Calculated properties

LiAgFeNbO5 [Pca21]
functional: HSE
computed energy band gap: 2.89 eV

LaAu2InO4 [R3]
functional: r²SCAN
computed energy band gap: 1.72 eV

SrCuO2 [P42/mmc, #131]
functional: HSE
computed energy band gap: 2.39 eV
measured: SrCuO2 (Cmcm): band gap = 1.42 eV (single crystal, 300 K, polarized absorption)

NiAs-type chromium monoselenide [P63/mmc, #194]
functional: HSE
computed energy band gap: 0.00 eV

BaHgIn2Te4 [P4/nbm]
functional: G0W0 with spin-orbit coupling
computed energy band gap: 0.91 eV

Ta2VN5 [Pbca, #61]
functional: r²SCAN
computed energy band gap: 1.01 eV

Bi2Se3 (dibismuth triselenide) [Pnnm, #58]
functional: HSE
computed energy band gap: 0.79 eV
measured: Bi2Se3 (phase not stated): band gap = 0.3 eV (bulk, approximate)

Rh3B2 [Pmn21, #31], NM calculation
functional: r²SCAN
computed energy band gap: 0.00 eV

ZnSiN2 (zinc silicon nitride) [P41212, #92]
functional: HSE
computed energy band gap: 4.29 eV

Ge2B2O7 [C2, #5]
functional: HSE
computed energy band gap: 6.41 eV

CoScVS4 [C2/m, #12]
functional: r2SCAN+rVV10
computed energy band gap: 0.31 eV

RbSiNH4F14 [I-4]
functional: GW (G0W0 from r2SCAN)
computed energy band gap: 10.40 eV

Y2S3 (diyttrium trisulfide) [P-4m2, #115]
functional: r2SCAN+rVV10
computed energy band gap: 0.68 eV
measured: Y2S3 (monoclinic, P21/m): band gap = 2.58 eV

Li4IrO4 [I4/m, #87]
functional: HSE
computed energy band gap: 2.55 eV

Y2AgCuO4 [I4/mmm]
functional: r²SCAN
computed energy band gap: 0.59 eV

SmAgUO5 [P212121, #19]
functional: r²SCAN
remark: 4f levels left out
computed energy band gap: 1.31 eV